Task: estimate the HSE06 hybrid DFT result for hexagonal LaCuPb [P6$_{3}$mc, hexagonal] (-1.5% biaxial strain in the (10-10) plane).
Answer: volume 25.1 A^3/atom

When VRh3 (Pm-3m) is measured, the volume is 13.55 Å³/atom (diffraction).
Task: estimate the vdW-DF-C09 result for cubic VRh$_{3}$ [Pm$\bar{3}$m, cubic].
Answer: volume 13.3 A^3/atom

Q: What does r2SCAN+rVV10 give for rhombohedral Pb$_{2}$CaB$_{6}$O$_{12}$ [R$\bar{3}$, rhombohedral] (-1.5% biaxial strain in the (0001) plane)?
A: The volume is 11.4 A^3/atom.

Task: estimate the PET-OMat-S (machine-learned potential) result for Li2InMnSe4 [P2/m, monoclinic].
Answer: volume 20.6 A^3/atom

Q: What does DFT (PBEsol) give for orthorhombic Li$_{2}$GeSe$_{3}$ [Imm2, orthorhombic]?
A: The volume is 23.2 A^3/atom.

Q: What does DFT-LDA give for monoclinic AgCuInTe$_{3}$ [Cm, monoclinic]?
A: The volume is 29.0 A^3/atom.

Q: What does DFT (PBEsol) give for Nb3CrAl2B2 [P3m1]?
A: The volume is 14.1 A^3/atom.

Task: estimate the rVV10 result for VWS3Se [P3m1, trigonal].
Answer: volume 18.9 A^3/atom

When C32H34N2O2S2 (P-1) is measured, the volume is 9.44 Å³/atom (173 K, diffraction).
Q: What does r2SCAN+rVV10 give for triclinic C$_{32}$H$_{34}$N$_{2}$O$_{2}$S$_{2}$ [P$\bar{1}$, triclinic]?
A: The volume is 8.9 A^3/atom.

Task: estimate the BEEF-vdW result for rhombohedral ZnAlAsSe [R3m, rhombohedral].
Answer: volume 23.9 A^3/atom

Task: estimate the HSE06 hybrid DFT result for orthorhombic LaYMn$_{4}$Si$_{4}$ [Cmmm, orthorhombic] (remark: doubtful).
Answer: volume 18.7 A^3/atom

Q: What does BLYP give for Ca4PSe2Cl [I4/mmm]?
A: The volume is 27.0 A^3/atom.

As measured, GaS (P63/mmc) has a volume of 21.57 Å³/atom (diffraction).
Task: estimate the PET-OMAD-S+D3(BJ) (machine-learned potential) result for rhombohedral GaS [R$\bar{3}$m, rhombohedral].
Answer: volume 20.2 A^3/atom

Q: What does HSE06 hybrid DFT give for tetragonal HfTiO$_{4}$ [I$\bar{4}$m2, tetragonal] (remark: doubtful: two programs disagree under PBEsol)?
A: The volume is 12.6 A^3/atom.

Task: estimate the DFT (PBEsol) result for Mn2CoPt2Fe3 [Amm2].
Answer: volume 12.7 A^3/atom

As measured, PdTe (P63/mmc) has a volume of 21.17 Å³/atom (diffraction).
Q: What does MS2 give for kotulskite (PdTe) [P6$_{3}$/mmc, hexagonal]?
A: The volume is 20.9 A^3/atom.

As measured, HfFe6Ge6 (P6/mmm) has a volume of 13.48 Å³/atom (diffraction).
Task: estimate the PET-OMat-S (machine-learned potential) result for HfFe6Ge6 [P6/mmm].
Answer: volume 13.7 A^3/atom

Q: What does r2SCAN meta-GGA give for Hg2Sn2AsSb3 [C2]?
A: The volume is 33.3 A^3/atom.

Task: estimate the EAM (force field) result for orthorhombic Ta$_{2}$Co$_{3}$Al [Cmmm, orthorhombic].
Answer: volume 14.0 A^3/atom

Q: What does r2SCAN meta-GGA give for rhombohedral LaYP$_{2}$ [R$\bar{3}$m, rhombohedral]?
A: The volume is 25.3 A^3/atom.

Q: What does r2SCAN meta-GGA give for monoclinic Mo$_{16}$AgAu [C2/m, monoclinic]?
A: The volume is 15.9 A^3/atom.

Task: estimate the r2SCAN+rVV10 result for cubic LiTlGeF$_{6}$ [F$\bar{4}$3m, cubic].
Answer: volume 13.9 A^3/atom

Q: What does MACE-MPA-0 (machine-learned potential) give for cubic ErZrCo$_{2}$ [Fm$\bar{3}$m, cubic] (+1.5% biaxial strain in the (110) plane)?
A: The volume is 17.4 A^3/atom.

Task: estimate the r2SCAN meta-GGA result for rhombohedral CdGaBiSe [R3m, rhombohedral].
Answer: volume 30.4 A^3/atom

Experiment gives unstrained Ti3NiS6 (R-3) a volume of 16.95 Å³/atom (diffraction).
Task: estimate the DFT (PBEsol) result for rhombohedral Ti$_{3}$NiS$_{6}$ [R$\bar{3}$, rhombohedral] (-3% uniaxial strain along [1-100]).
Answer: volume 15.7 A^3/atom

When unstrained AgGaTe2 (I-42d) is measured, the volume is 29.51 Å³/atom (diffraction).
Q: What does DFT (PBEsol) give for chalcopyrite AgGaTe$_{2}$ (+1.5% biaxial strain in the (001) plane)?
A: The volume is 30.0 A^3/atom.

Task: estimate the MACE-MPA-0 (machine-learned potential) result for monoclinic Li$_{2}$MnSnS$_{4}$ [Pc, monoclinic].
Answer: volume 22.5 A^3/atom

Q: What does rev-vdW-DF2 give for Sc3Pd2Ga4 [P-6]?
A: The volume is 17.5 A^3/atom.

When C14H4S12 (P-1) at ambient pressure is measured, the volume is 15.67 Å³/atom (292 K, diffraction).
Task: estimate the CHGNet 0.3.0+D3(BJ) (machine-learned potential) result for C14H4S12 [P-1] (at 4 GPa).
Answer: volume 12.2 A^3/atom

Q: What does DFT-LDA give for hexagonal ZrPdSi [P$\bar{6}$2m, hexagonal]?
A: The volume is 15.8 A^3/atom.

Task: estimate the PET-OMat-S (machine-learned potential) result for orthorhombic Cr$_{4}$Cu$_{2}$CN [Pmm2, orthorhombic] (+0.75% uniaxial strain along [001]).
Answer: volume 10.9 A^3/atom

Task: estimate the r2SCAN meta-GGA result for NbPd5Si [P4/mmm].
Answer: volume 15.3 A^3/atom